First-principles data

monoclinic NaIn2Cl3 in C2/m | DFT-r2SCAN | mean atomic volume 28.6 Å³/atom
rhombohedral Sn4HgSeTe4 in R3m | HSE12 | mean atomic volume 31.4 Å³/atom
tetragonal K2Ca2BiAs in P4mm, biaxial ε_∥ = -0.75%, (001) plane | SevenNet-0 (machine-learned potential) | mean atomic volume 37.2 Å³/atom
LiScI4 in P2/m | PET-OMAD-S+D3(BJ) (machine-learned potential) | mean atomic volume 30.3 Å³/atom
La2Cr2O3S2 in I4/mmm | PET-OMat-S (machine-learned potential) (remark: not the ground state) | mean atomic volume 17.1 Å³/atom
orthorhombic FePt3B2 in Fmm2 | PET-OMat-S (machine-learned potential) | mean atomic volume 11.8 Å³/atom
hexagonal LaIrSb in P6_3/mmc | PET-OMat-S (machine-learned potential) | mean atomic volume 25.2 Å³/atom
tetragonal ordered NaCl0.5Br0.5 in P4/mmm | DFT-HSE06 | mean atomic volume 24.7 Å³/atom
trigonal BaInSnH in P3m1 | DFT (LDA) | mean atomic volume 24.6 Å³/atom
tetragonal TiVPd2Si4 in P4/mmm | DFT-PBEsol | mean atomic volume 13.4 Å³/atom
cubic Co7In in Fm-3m | r²SCAN+rVV10 | mean atomic volume 11.9 Å³/atom
triclinic NaLa2TaS4O2 in P1 | vdW-DF2 | mean atomic volume 22.8 Å³/atom
hexagonal HfMnGe in P-62m | DFT-PBEsol | mean atomic volume 15.5 Å³/atom
tetragonal ordered Cs1.5Rb0.5Se in P-4m2 | optPBE-vdW | mean atomic volume 49.2 Å³/atom
TaAg2Cu3 in P4mm | PET-MAD-S 1.6 (machine-learned potential) | mean atomic volume 14.5 Å³/atom
Fr3Cs3H2F4 in C2/m | DFT-r2SCAN | mean atomic volume 29.7 Å³/atom
tetragonal Cs2HfBr5I in I4mm, uniaxially strained by -1% along [110] | DFT-PBEsol | mean atomic volume 36.3 Å³/atom
Ca2La4Pd5Pt in I4/mmm | HISS | mean atomic volume 24.3 Å³/atom
Ti3Ir2NiAl3 in P-62m | r²SCAN+rVV10 | mean atomic volume 14.6 Å³/atom
Nb2Ni in I4/mcm | DFT-r2SCAN | mean atomic volume 15.6 Å³/atom
TiCu2Pt2 in I4/mmm | rev-vdW-DF2 | mean atomic volume 14.2 Å³/atom
Ga in Cmcm, at 6 GPa | DFT-PBEsol | mean atomic volume 16.8 Å³/atom [expt.: Ga (Cmcm) at ambient pressure: volume = 18.68 Å³/atom (257 K, diffraction)]
tetragonal ordered MgSe0.5Te0.5 in I-42d, biaxial ε_∥ = -2.4%, (001) plane | DFT-r2SCAN | mean atomic volume 29.3 Å³/atom
CdPdAu6 in I4/mmm | DFT-r2SCAN | mean atomic volume 17.4 Å³/atom